GeSi5 (P3m1), +2.25% biaxial strain in the (0001) plane, other dimensions held / DFT (PBEsol) / calculated band gap 0.40 eV
HfCo2 (Fd-3m), at p = 9 GPa / DFT (LDA) (remark: without LO-TO splitting) / highest phonon wavenumber at q = 0 (without LO–TO splitting) 368 cm-1
ordered CdS0.5Se0.5 (P3m1), +1% isotropic strain within the (0001) plane / PBE+D4 / electron effective mass m* 0.08 m_e
RuNiAl2 (Cmmm) / DFT (PBEsol) / average DOS within approximately ±0.2 eV of the Fermi level 0.243 states/eV per atom
WO3 (tungsten(VI) oxide) (P4/nmm), +2.25% strain along the [001] axis, no transverse cell relaxation / PW91 (remark: without LO-TO splitting) / highest phonon wavenumber at q = 0 (without LO–TO splitting) 1013 cm-1
matlockite (PbFCl) / GLLB-SC / calculated band gap 5.90 eV [measured: optical gap 4.59 eV (single crystal, transmission edge)]
MoBiI (P-6m2) / DFT (r2SCAN) / calculated band gap 0.00 eV
ScGaO3 (R3c) / MACE-MPA-0 (machine-learned potential) / E_f -2.80 eV/atom
Nb2WMoS8 (Pmm2) / PBE+D3(BJ) / G_Hill 34.28 GPa / E_Hill 85.55 GPa
ScAlO3 (R3), on the lattice of GaAlO3 / DFT (PBE) / electron effective mass m* 2.48 m_e
TiNbVN3 (Imm2), +4.5% isotropic strain within the (100) plane / MACE-MPA-0 (machine-learned potential) / strain energy Es 45.62 meV/atom / average in-plane normal stress (+ tensile, − compressive) 15.86 GPa
BiSbS3 (R3m) / PBE+D3(BJ) / G_Hill 24.86 GPa / E_Hill 61.26 GPa / C11 97.99 GPa / C12 27.51 GPa / C13 21.24 GPa
In2GaAlSe6 (Cm) / PBE+D3(BJ) / calculated band gap 1.02 eV
YGa2AlN4 (Pm), +1.6% isotropic strain within the (001) plane / HSE06@PBE / calculated band gap 2.47 eV
Li2TaNbO6 (R-3), +3% biaxial strain in the (0001) plane / DFT (PBEsol) / strain energy Es 13.15 meV/atom / average in-plane normal stress (+ tensile, − compressive) 6.719 GPa
H4MgO2BrCl (Cm) / MS2 (remark: doubtful: it includes the strain energy of another functional's geometry) / E_f -1.32 eV/atom
MoCrC2Se2 (P2/m) / DFT (r2SCAN) / average DOS within approximately ±0.2 eV of the Fermi level 0.435 states/eV per atom
Mg4Hf2SnSiN8 (P1) / DFT (PBE) / ρ 5.567 g/cm^3 / mean nearest-neighbour (NN) spacing 1.976 Å / cell parameter a 5.269 Å / cell parameter along the b axis 5.879 Å / lattice parameter c 6.866 Å / average of the 4 shortest interatomic distances from the Hf site 2.060 Å
trigonal selenium (P3_221), +1% uniaxial strain parallel to [0001] / PBEsol+D3(BJ) (remark: doubtful: the gap is so narrow that the bands may be inverted) / harmonic mean of the directional hole effective masses 0.161 m_e [measured: unstrained Se (trigonal, P3121): hole mass 1.4 m_e (density-of-states)]
CsNa2CuTe2 (P4mm) / PET-MAD-S 1.6+D3(BJ) (machine-learned potential) (remark: without LO-TO splitting) / highest phonon wavenumber at q = 0 (without LO–TO splitting) 224 cm-1
Mn3O4 (trimanganese tetraoxide) (Fdd2), -2.4% uniaxial strain parallel to [001] / PET-OMat-S (machine-learned potential) (remark: doubtful) / strain energy Es 1.464 meV/atom / σ (uniaxial, tension positive) -1.437 GPa
HgSe (mercury selenide) (P3_221) / PW91 / calculated band gap 1.12 eV [measured: HgSe (F-43m): band gap 0.0 eV (zero-gap material)]
GaAs (gallium arsenide), +1% uniaxial strain parallel to [111] / vdW-DF-cx (remark: without LO-TO splitting) / highest phonon wavenumber at q = 0 (without LO–TO splitting) 261 cm-1 [measured: unstrained GaAs (F-43m): highest zone-centre phonon 269.1 cm⁻¹ (polycrystal, 295 K, micro-Raman)]
Pb4SSe2Te (Pmm2) / rev-vdW-DF2 / E_f -0.52 eV/atom
α-zirconium (P6_3/mmc), +2% uniaxial strain parallel to [11-20] / DFT (PBE) / calculated band gap 0.00 eV [measured: unstrained Zr (hexagonal, P63/mmc): band gap 0 eV (a metal, no gap)]
WSiC2 (Cm) / DFT (PBE) (remark: doubtful: it includes the strain energy of another functional's geometry) / E_f 0.30 eV/atom
body-centered cubic nickel / DFT (LDA) / total magnetic moment per atom 0.34 Bohr magnetons per atom [measured: Ni (bcc, Im-3m): saturation moment per atom 0.52 μB (film under 3.5 nm thick on GaAs(001))]
γ-tellurium dioxide, -0.75% isotropic strain within the (001) plane / MACE-MPA-0 (machine-learned potential) / average volume per atom 16.8 Å³/atom [measured: unstrained TeO2 (P212121): volume 15.23 Å³/atom (diffraction)]
HfZrNbN3 (P2_1/m) / revPBE / calculated band gap 0.00 eV
NiFe (P2/m), [100], [010] shear strain component = +1.5% / DFT (PBE) / average DOS within approximately ±0.2 eV of the Fermi level 0.816 states/eV per atom / spin polarisation near the Fermi level -60.02 % / maximum local spin moment 2.651 μB / strain energy Es 0.717 meV/atom / shear stress τ 1.330 GPa [measured: unstrained Fe0.5Ni0.5 (alloy, Fm-3m): ordered moment 2.6 μB (for Fe, neutron diffraction and magnetometry)]
Cu4MgSn (P-6m2), at 10 GPa / DFT (PBEsol) / average volume per atom 13.2 Å³/atom
cristobalite-type boron phosphate (I-4) / HSE06@PBE / calculated smallest valence-to-conduction band gap at the same k-point 9.792 eV